Simulation summary

Nb3Co2Cu (P-3m1) was studied in AM05, where its cell volume per atom equals 14.1 A^3/atom.

Within HSE06 hybrid DFT, hexagonal ScAgSn (#187) is found to have a cell volume per atom of 21.0 A^3/atom. As measured, ScAgSn (P-62m) has a volume of 20.94 Å³/atom (293 K, diffraction).

fluorite-type SrCl2 (#225) (+2.4% biaxial strain in the (111) plane) was studied in GLLB-SC, where its theoretical minimum vertical band gap equals 9.501 eV. As measured, unstrained SrCl2 (Fm-3m) has a band gap of 7.5 eV.

Within WC, hexagonal BaHgSn (#187) is found to have a cell volume per atom of 32.0 A^3/atom. Experiment gives BaHgSn (P63/mmc) a volume of 33.17 Å³/atom (diffraction).

Within PBEsol+D3(BJ)+SOC, cubic Mg3PCl3 (#221) is found to have a theoretical band gap Eg of 2.26 eV.

Within DFT-LDA, orthorhombic ordered AlP0.5Sb0.5 (#26) is found to have a theoretical minimum vertical band gap of 0.786 eV.

Within RPA@r2SCAN, monoclinic ordered Nb2In0.5Ga0.5 (#12) (remark: doubtful: it includes the strain energy of another functional's geometry) is found to have a ΔHf of -0.12 eV/atom.

ZnHfO3 (R3c) was studied in TASK (remark: doubtful), where its harmonic mean of the directional hole effective masses equals 3.226 m_0.